Computed values

With r2SCAN0, we obtain for GeSe₂ (Fdd2) a calculated bandgap energy of 3.4 eV. Experimentally, GeSe2 (P21/c) has a band gap of 2.74 eV (at an unstated temperature).